DFT results

Zr3Ta3C4 (P3m1)
functional: PET-OMat-S (machine-learned potential)
lowest optical-branch frequency at the BZ center (negative for an imaginary mode): -45.92 cm⁻¹

C-type gadolinium(III) oxide
functional: r2SCAN
theoretical bandgap energy: 3.82 eV
experimental value: band gap = 5.3 eV (bixbyite)

ThSi2 (I4/mmm)
functional: LDA
⟨v_F⟩: 5.882 10⁵ m/s
energy difference ΔE with respect to the I41/amd phase: 307.4 meV per atom

BiSb3Te6 (Pm), -3% [010] uniaxial strain
functional: PBE+D3(BJ)
strain-induced change in total energy: 4.636 meV per atom
tension-positive uniaxial stress: -1.587 GPa

SrSn3O4 (Cm)
functional: rev-vdW-DF2
cell volume per atom: 17.8 Å³/atom

Cu2InAlO4 (P-3m1)
functional: AM05
cell volume per atom: 11.8 Å³/atom

Sn3GeO8 (C2/m), +1.5% biaxial strain in the (001) plane
functional: PBEsol
cell length a: 9.451 angstrom
lattice parameter b: 6.372 angstrom
cell parameter along the c axis: 4.623 angstrom
ρ_calc: 6.641 g/cm3
mean nearest-neighbour distance: 1.977 angstrom
minimum distance from Sn to its nearest neighbors: 2.026 angstrom

Sc3InN4 (C2/m), at 3 GPa
functional: SevenNet-l3i5 (machine-learned potential)
cell volume per atom: 11.7 Å³/atom

Ti2PtPdSi2 (Pmn21), -1.2% [001] uniaxial strain
functional: r2SCAN
strain-induced change in total energy: 1.969 meV per atom
tension-positive uniaxial stress: -3.489 GPa

In6AlAs4Sb3 (R3m)
functional: PBE
heat of formation: -0.18 eV atom⁻¹

SnMgO2 (P21/m)
functional: r2SCAN+D3(BJ)
average electron effective mass: 0.60 m0

InAlGa3Sb5 (Pm)
functional: LDA
theoretical bandgap energy: 0.00 eV

Sn6C5Ge (P3m1), external pressure of 8 GPa
functional: LDA
cell volume per atom: 16.2 Å³/atom

HfZrO4 (Pc), -4.5% biaxial strain in the (001) plane, other dimensions held
functional: PBEsol
mean nearest-neighbour distance: 2.007 angstrom
minimum distance from Hf to its nearest neighbors: 1.974 angstrom
longest Hf bond length in the first coordination shell: 2.146 angstrom

CoPt (Pm-3m)
functional: PBEsol
electronic DOS in a window of about ±0.2 eV centered on the Fermi energy: 1.673 states/eV per atom
spin polarisation in the vicinity of the Fermi level: -82.14 %
max. atomic spin moment m_s: 1.886 μ_B
experimental value: CoPt (CuAuI type, P4/mmm): ordered moment = 1.6 μB (for Co, ordered)

HfZr5N6 (C2/m), +3% [010]/[001] shear strain
functional: PBEsol
theoretical bandgap energy: 0.00 eV

Pb6S5Se (C2/m)
functional: PET-OMat-S (machine-learned potential)
bulk modulus B_0: 49 GPa

SiSn (P3m1)
functional: PBE
ρ_calc: 4.381 g/cm3
mean nearest-neighbour distance: 2.545 angstrom
cell length a: 4.256 angstrom
cell parameter along the c axis: 10.64 angstrom
average nearest-neighbor distance at the 4-coordinate Sn site: 2.729 angstrom

TaVC2 (P-6)
functional: MACE-MPA-0 (machine-learned potential)
elastic stiffness coefficient c44: 88.85 GPa
ν_H: 0.430

ScBi2FeO6 (R3)
functional: PBEsol
cell length a: 5.644 angstrom
cell parameter along the c axis: 14.07 angstrom
ρ_calc: 7.891 g/cm3
mean nearest-neighbour distance: 2.060 angstrom
minimum distance from O to its nearest neighbors: 1.955 angstrom
longest O bond length in the first coordination shell: 2.484 angstrom

ZrTaC2 (R-3m)
functional: PBEsol
cell volume per atom: 11.7 Å³/atom

Cs3CoZn2F9 (P63/mmc)
functional: PBE+U
max. atomic spin moment m_s: 2.800 μ_B

Zn2Sn2P3As (C2), +2% biaxial strain in the (010) plane
functional: HSE06@PBE
theoretical bandgap energy: 1.16 eV

B2 YMg (Pm-3m)
functional: PBE
cell volume per atom: 27.5 Å³/atom
experimental value: volume = 27.37 Å³/atom (diffraction)

CaGa2H2 (P-3m1)
functional: LAK
remark: doubtful: it includes the strain energy of another functional's geometry
heat of formation: -0.39 eV atom⁻¹

B2 rubidium iodide
functional: GW (G0W0 from LDA)
theoretical bandgap energy: 5.23 eV
experimental value: RbI (rocksalt, Fm-3m): band gap = 6.1 eV

KVOS (Pmm2)
functional: SevenNet-0 (machine-learned potential)
remark: doubtful: it relaxed to a cell whose proportions differ from the given one's by over 8%
bulk modulus B_0: 40 GPa

SnSi4C (P3m1), -1.6% biaxial strain in the (0001) plane
functional: MACE-MPA-0 (machine-learned potential)
remark: doubtful: it relaxed to a cell whose proportions differ from the given one's by over 8%
cell volume per atom: 18.2 Å³/atom

Ge5Sn (P2/m), biaxial ε_∥ = +1.2%, (001) plane
functional: GFN1-xTB (tight binding)
cell volume per atom: 25.8 Å³/atom

SnSi4C2Ge3 (Cm), biaxial ε_∥ = +1%, (001) plane
functional: r2SCAN
cell volume per atom: 17.8 Å³/atom

Ta5HfC3Si3 (Cm)
functional: SevenNet-0 (machine-learned potential)
shear modulus (VRH average): 68.41 GPa
Hill-averaged Young's modulus: 183.9 GPa

In3GaTe4 (I422), biaxial ε_∥ = +3%, (110) plane
functional: PET-MAD-S 1.6 (machine-learned potential)
cell volume per atom: 33.5 Å³/atom